Computed values

Cd4HgS3Se2(100) surface (Imm2, no. 44), 8.4 Å film; LDA; E_vac − E_VBM 5.84 eV
SrBi2O6(11-20) surface (P-31m, no. 162), 5.6 Å film; optB88-vdW; E_vac − E_VBM 7.41 eV
NaCl-type tin(II) selenide(110) surface, 8.4 Å film; PBEsol; E_vac − E_VBM 4.56 eV; vs experimental value: SnSe (orthorhombic (GeS-type, Pnma)): ionisation energy 4.92 eV ((100) face, XPS secondary cut-off)
NaPSe3 (P-1), (100) surface, 11.8 Å film; r2SCAN; E_vac − E_VBM 5.79 eV
MgTeMoO6, free-standing 2D crystal; BEEF-vdW; E_vac − E_VBM 8.24 eV
zircon terbium orthovanadate(100) surface, 10.7 Å film; r2SCAN; E_vac − E_VBM 5.01 eV
Ga2AlPAs2(010) surface (Imm2, no. 44), 7.9 Å film; r2SCAN; E_vac − E_VBM 5.45 eV
InGa4As3Sb2(11-20) surface (R3m, no. 160), 4.2 Å film; SG4; E_vac − E_VBM 4.95 eV